Within Stillinger-Weber (force field), Cd8SSe3Te4 in P3m1, No. 156 is found to have an incompressibility of 48 GPa.

A sheet of SnPtS4 in C2/m (2 layers) was studied in LDA, where its hole conductivity effective mass (directional harmonic mean) equals 0.431 m_0.

Within GGA-PBE, fcc lead is found to have a cell volume per atom of 31.8 Å³ per atom. In experiments on Pb (Fm-3m), the volume is 30.32 Å³/atom (diffraction).

Within vdW-DF-C09, Al2NP in P3m1 (remark: doubtful: it includes the strain energy of another functional's geometry) is found to have an E_f of -0.80 eV atom⁻¹.

Within GGA-PBE, a (110) surface slab of NiPt (roughly 12 Å in thickness, a {100} face of the cubic parent, outermost platinum substituted with copper) is found to have an avg. NN distance rNN of 2.555 Å, a thickness between the outermost atoms of 9.335 Å and a substituent–host NN distance in the slab of 2.538 Å.

Within GGA-PBEsol, AlGa2PSb2 (11-20) in P3m1, No. 156 (film thickness 6.3 Å) is found to have an electron affinity of 4.91 eV.

willemite-II silicon nitride was studied in r²SCAN, where its lattice parameter along the a axis equals 6.442 Å.

Within PBE+D3(BJ), Se substituting for I (site 2 of 2) in Ru2Br3I3 in Amm2 (1 in 12) is found to have a near-Fermi-level density of states (DOS, window half-width ≈ 0.4 eV) of 0.684 states/eV per atom.

Within GGA-PBE, the (311) surface of SrH2 in Fm-3m (10.6 Å film) is found to have an electron affinity of 2.07 eV.

Ge3Si5 in P-43m, No. 215 was studied in MACE-MPA-0 (machine-learned potential), where its max. Γ phonon freq. (computed cell) equals 373.7 1/cm and its mixing energy relative to Ge and Si in the Fd-3m structure equals 19.78 meV per atom.

Within GGA-PBEsol, P substituting for O (site 2 of 3) in Al2O3 in R3m (1 in 21) is found to have a net magnetic moment of the simulation cell (spin only) of 0.999 μB and a maximum atom-resolved spin moment of 0.291 μB.

Within rev-vdW-DF2, WMoO6 in Amm2 is found to have a lattice parameter along the a axis of 3.763 Å, a cell parameter along the b axis of 3.778 Å, a cell parameter along the c axis of 14.32 Å, a ρ_calc of 6.128 g/cc, an avg. NN distance rNN of 1.812 Å and a mean spacing of neighbouring layers of 7.162 Å.

Within MACE-MPA-0 (machine-learned potential), zinc-blende scandium nitride is found to have a cell volume per atom of 14.7 Å³ per atom. When ScN (Fm-3m) is measured, the volume is 10.94 Å³/atom (diffraction).

A (001) surface slab of AgCuSn (about 13 Å thick, with antimony in place of the outermost tin) was studied in GGA-PBE, where its near-Fermi-level density of states (DOS, window half-width ≈ 0.2 eV) equals 0.369 states/eV per atom.

cubic cesium silver indium chloride was studied in PET-OMAD-S (machine-learned potential), where its polycrystalline P-wave velocity equals 3.396 km/s, its polycrystalline shear wave velocity equals 1.709 km/s and its elastic Debye temperature θD equals 187.9 K.

Within r²SCAN, Al2As2In3Sb3 (100) in Imm2, No. 44 (film thickness 8.9 Å) is found to have an electron affinity of 3.92 eV.